AgGaY4 (P4/mmm)
functional: MACE-MPA-0 (machine-learned potential)
bulk modulus: 50 GPa

Mg2Nb2Ti (I4/mmm), on the lattice of Mg2Hf2Ti
functional: PBEsol
remark: without LO-TO splitting
highest optical phonon frequency at Γ: 250 cm^-1

TaNbMo2C2 (P3m1)
functional: MACE-MPA-0 (machine-learned potential)
bulk modulus: 275 GPa

Ca4MgO5 (I4/m)
functional: SevenNet-l3i5 (machine-learned potential)
bulk modulus: 106 GPa

GdNSn (P4/nmm)
functional: PBEsol
total magnetic moment per atom: 2.20 μB per atom

HfSn2S5Se (Cm), -4.5% uniaxial strain along [001]
functional: PET-MAD-S 1.6+D3(BJ) (machine-learned potential)
lowest zone-center optical phonon frequency (negative if imaginary): 45.07 cm^-1

Ge5Hf2Si3 (R3m)
functional: HSE06
calculated direct band gap: 0.713 eV

Sb2O5 (Fdd2), -1% biaxial strain in the (001) plane
functional: r2SCAN
cell volume per atom: 14.4 Å³ per atom
experiment: unstrained Sb2O5 (C2/c): volume 11.37 Å³/atom (diffraction)